In the lab, unstrained Pt2Mo (Immm) shows a volume of 14.77 Å³/atom (diffraction). orthorhombic Pt2Mo (Immm, No. 71) (under biaxial strain of +2% in the (010) plane) was studied in r²SCAN, where its V/N equals 15 Å^3/atom.

Within GGA-PBEsol, orthorhombic WTa3CN2 (Imm2, No. 44) is found to have an optical reflectance for 589 nm light of 58.10 %, a refractive index at a wavelength of 589 nm of 3.639 and a refractive index at a wavelength of 193 nm of 2.013.

In experiments on In0.75Ga0.25P (P63mc), the band gap is 1.6 eV (nanostructure, 10 K, photoluminescence assigned to band-to-band emission). Within HSE06, rhombohedral GaIn3P4 (R-3m, No. 166) (under 1.5 GPa pressure) is found to have a calculated band gap Eg of 0.0 eV.

monoclinic Ag7Pt3 (C2/m, No. 12) was studied in GGA-PBEsol, where its V/N equals 16 Å^3/atom.

Within GGA-PBEsol, CaAl2S4 (I422) (+1.6% uniaxial strain along [100]) is found to have an energy difference ΔE with respect to the unstrained lattice of 0.643 meV per atom and a tension-positive uniaxial stress of 0.634 GPa.

Within r²SCAN, tetragonal GaAlCo6 (P4/mmm, No. 123) (under biaxial strain of +1.5% in the (110) plane) is found to have a net magnetization of 1.2 μ_B/atom.

monoclinic Nb4SrBaO12 (P2/m, No. 10) (under biaxial strain of +1.2% in the (100) plane) was studied in r²SCAN, where its electron effective mass m* equals 0.82 m₀.

Within PET-MAD-S 1.6 (machine-learned potential), monoclinic Cu2Ni3Co3Nb4 (Pm, No. 6) (under biaxial strain of -1.6% in the (001) plane) is found to have an energy difference ΔE with respect to the unstrained lattice of 7.318 meV per atom and an average in-plane stress (tensile positive) of -5.723 GPa.

Within PET-OMAD-S (machine-learned potential), monoclinic WLuCa2O6 (C2/m, No. 12) is found to have a lowest zone-centre optic mode frequency (negative when imaginary) of 88.87 cm^-1.

HfVS2Se2 (P-3m1) (on the lattice of HfTaS2Se2) was studied in HSE06, where its net magnetization equals 0.2 μ_B/atom.

Within MS2, tetragonal Hf2TiLiO6 (I4/m, No. 87) is found to have a D(E) averaged from about 0.2 eV below to about 0.2 eV above EF of 0.343 states/eV per atom.

Within HSE06, wolframite-type WFeO4 (under biaxial strain of +1.5% in the (001) plane) is found to have a net magnetization of 0.7 μ_B/atom.

WCr2PtC (P4/mmm) (+1% biaxial strain in the (001) plane, other dimensions held) was studied in rMGGAC, where its D(E) averaged from about 0.4 eV below to about 0.4 eV above EF equals 0.624 states/eV per atom and its largest on-site spin moment equals 2.395 Bohr magnetons.

tetragonal Ni2YbAs2 (I4/mmm, No. 139) (under biaxial strain of +2% in the (100) plane) was studied in SevenNet-0 (machine-learned potential), where its V/N equals 17 Å^3/atom.

rhombohedral Al3Cu4 (R3, No. 146) was studied in EAM (force field) (remark: without LO-TO splitting), where its highest optical phonon frequency at Γ equals 388 cm^-1.

Within HSE06, trigonal Ni2Li7 (P-31m, No. 162) is found to have a D(E) averaged from about 0.2 eV below to about 0.2 eV above EF of 0.364 states/eV per atom.